Calculated properties

Task: estimate the DFT (r2SCAN) result for TaNbCr4 (F-43m).
Answer: calculated density 9.727 g/cm³, average nearest-neighbor distance ⟨dNN⟩ 2.581 Å, a 6.904 Å and mean Ta-site bond distance (CN = 16) 2.894 Å

Task: estimate the vdW-DF2 result for Mg3ZrTi2Pd6 (Immm).
Answer: near-Fermi-level density of states (DOS, window half-width ≈ 0.4 eV) 0.878 states/eV per atom

Task: estimate the hybrid DFT (HSE06) result for ZnSc2C (P6_3/mmc, No. 194).
Answer: mean atomic volume 18 Å³/atom

Task: estimate the HSEsol result for Ga2AlBSb4 (P-42m).
Answer: calculated bandgap 0.5 eV

Task: estimate the r2SCAN+D3(BJ)-ATM result for geikielite (MgTiO3) (R-3) (+3% biaxial strain in the (11-20) plane).
Answer: orientationally averaged electronic relative permittivity εr,∞ 4.355 and n∞ (orientational average) 2.087
Measurements on unstrained MgTiO3 (geikielite (hexagonal), R-3) find a refractive index of 2.19 (mean index).

Task: estimate the DFT-PBEsol result for ZrTeH2 (R3m, No. 160).
Answer: formation energy per atom -0.7 eV atom⁻¹

Q: What does LDA (VWN) give for NbO (P4/nmm, No. 129)?
A: The near-Fermi-level density of states (DOS, window half-width ≈ 0.2 eV) is 0.705 states/eV per atom and the Fermi velocity averaged over the Fermi surface is 3.667 10⁵ m/s.

Task: estimate the vdW-DF3-opt1 result for ZnNiPdCa2 (Imm2, No. 44).
Answer: near-Fermi-level density of states (DOS, window half-width ≈ 0.2 eV) 0.460 states/eV per atom

Task: estimate the DD-r2SCANH result for alpha-GaAgO2 (-1% equibiaxial strain in (0001)).
Answer: calculated bandgap 2.3 eV
When unstrained GaAgO2 (R-3m) is measured, the optical gap is 2.4 eV (powder, optical onset).

Task: estimate the DFT (LDA) result for Cu2ScY (P4/mmm, No. 123).
Answer: formation energy per atom -0.2 eV atom⁻¹

Q: What does MACE-MPA-0 (machine-learned potential) give for BiAl2NaO6 (R3, No. 146)?
A: The G_VRH is 76.73 GPa, the aggregate Young's modulus Y (VRH) is 195.7 GPa, the stiffness matrix element C11 is 291.4 GPa, the stiffness matrix element C12 is 126.6 GPa, the stiffness matrix element C13 is 75.38 GPa and the stiffness matrix element C33 is 205.8 GPa.

Task: estimate the rev-vdW-DF2 result for Sn2AuSb (R3m, No. 160) (remark: doubtful: it includes the strain energy of another functional's geometry).
Answer: formation energy per atom 0.0 eV atom⁻¹